Crystal; Symmetry; Case; Functional; Remark; top zone-centre optical mode [cm-1]; expt.
CdHg3SeTe3; Amm2; -; DFT-LDA; without LO-TO splitting; 166; -
Ca2MgNSb; P4/mmm, #123; -; PET-OMat-S (machine-learned potential); without LO-TO splitting; 442; -
VB2; R-3m, #166; uniaxial strain ε = -1.6% along [0001]; SevenNet-0 (machine-learned potential); without LO-TO splitting; 984; -
LaCu2Si; R-3m, #166; -; DFT (PBEsol); without LO-TO splitting; 337; -
CaGa2TiO6; R3; -; DFT (PBEsol); without LO-TO splitting; 681; -
V3N; P6322, #182; in the unit cell of W3N; DFT (PBEsol); without LO-TO splitting; 592; -
Cd6Hg2Se5Te3; P3m1, #156; -; PET-OMat-S+D3(BJ) (machine-learned potential); without LO-TO splitting; 188; -
CaCuTeF; P4/nmm; +1.5% biaxial strain in the (001) plane; r2SCAN meta-GGA; without LO-TO splitting; 276; -
pyrite-type SiN2; -; under biaxial strain of +1.2% in the (001) plane; r2SCAN meta-GGA; without LO-TO splitting; 1002; -
CdSc2O4; P-42m, #111; -; SevenNet-l3i5 (machine-learned potential); without LO-TO splitting; 638; -
In2Ga3P4Sb; R3m, #160; under biaxial strain of -1.6% in the (0001) plane; r2SCAN meta-GGA; without LO-TO splitting; 375; -
AlNbO4; I41md, #109; -; DFT (PBEsol); without LO-TO splitting; 847; -
O1-NiO2; P-3m1; -1.6% uniaxial strain along [1-100]; SevenNet-0+D3(BJ) (machine-learned potential); without LO-TO splitting; 534; -
AgCu5; P4/mmm; -; DFT (PBEsol); without LO-TO splitting; 252; -
sphalerite (ZnS); -; uniaxial strain ε = +3% along [110]; DFT (PBEsol); without LO-TO splitting; 279; unstrained ZnS (F-43m): highest zone-centre phonon 276.9 cm⁻¹ (inelastic neutron scattering at room temperature)
Cs2RbNi3H9; R-3m, #166; -; DFT (PBEsol); without LO-TO splitting; 1495; -
Ir2Cu; I4/mmm, #139; -; DFT (PBEsol); without LO-TO splitting; 234; -
CdMg2ZnSeTe3; Amm2, #38; -; HSE06 hybrid DFT; without LO-TO splitting; 277; -
MgCdZn3Se5; R3m, #160; -; r2SCAN meta-GGA; without LO-TO splitting; 322; -
Nb4ZnAlC2; P-6m2, #187; -; SevenNet-0 (machine-learned potential); without LO-TO splitting; 613; -
Ga2SeS; R3m, #160; uniaxial strain ε = -1% along [1-100]; HSE06+D3(BJ); without LO-TO splitting; 361; unstrained GaSe0.5S0.5 (alloy, layered hexagonal, P63/mmc): highest zone-centre phonon 340 cm⁻¹ (Raman spectroscopy)
WSi; P213, #198; in the unit cell of CrSi; HSE06 hybrid DFT; without LO-TO splitting; 597; -
NbVIr2O8; Immm, #71; -; SevenNet-0 (machine-learned potential); without LO-TO splitting; 690; -
wurtzite GaAs; P63mc, #186; under biaxial strain of +1.5% in the (11-20) plane; r2SCAN meta-GGA; without LO-TO splitting; 262; GaAs (P63mc): highest zone-centre phonon 267 cm⁻¹ (nanostructure, Raman scattering at room temperature)
Zn3GeAl; P63mc, #186; -; DFT (PBEsol); without LO-TO splitting; 269; -
KBiW2O8; I-4; -; r2SCAN meta-GGA; without LO-TO splitting; 926; -
In5AlAs6; P3m1, #156; uniaxial strain ε = -2.25% along [1-100]; PET-MAD-S 1.6+D3(BJ) (machine-learned potential); without LO-TO splitting; 371; -
CdO; I4/m, #87; uniaxial strain ε = +2.4% along [100]; DFT (PBEsol); without LO-TO splitting; 539; unstrained CdO (rocksalt, Fm-3m): highest zone-centre phonon 262 cm⁻¹ (infrared measurements)
BaPt3; R-3m; -4.5% uniaxial strain along [11-20]; HSE06 hybrid DFT; without LO-TO splitting; 201; -
CaPd2AgZn2; P-3m1; -; HSE03; without LO-TO splitting; 190; -
orthorhombic TiPd martensite; -; under +3.38% shear between [001] and [100]; optB88-vdW; without LO-TO splitting; 243; -
GaPV2O8; C2/m, #12; -; DFT (PBEsol); without LO-TO splitting; 866; -